First-principles data

fcc nickel
functional: PBEsol
C12: 183.7 GPa
C44: 145.1 GPa
maximum atom-resolved spin moment: 0.650 Bohr magnetons
measured: C12 = 154.9 GPa (single crystal, 300 K), C44 = 118.5 GPa (single crystal, magnetically saturated), ordered moment = 0.6 μB (fcc, for Ni, 0 K, neutron diffraction)